First-principles data

Calculations on PbHg3S2Te2 (R3m) with PET-MAD-S 1.6 (machine-learned potential) yield an atomic volume of 32.8 Å^3/atom.
Calculations on CaRhZn5 (P4/mmm) with PBEsol yield an atomic volume of 17.7 Å^3/atom.
Calculations on LiVTe2 (P63/mmc) with LAK yield an atomic volume of 22.6 Å^3/atom.
With HISS, we obtain for 1T-platinum ditelluride an atomic volume of 25.8 Å^3/atom. Measurements on it find a volume of 24.43 Å³/atom (diffraction).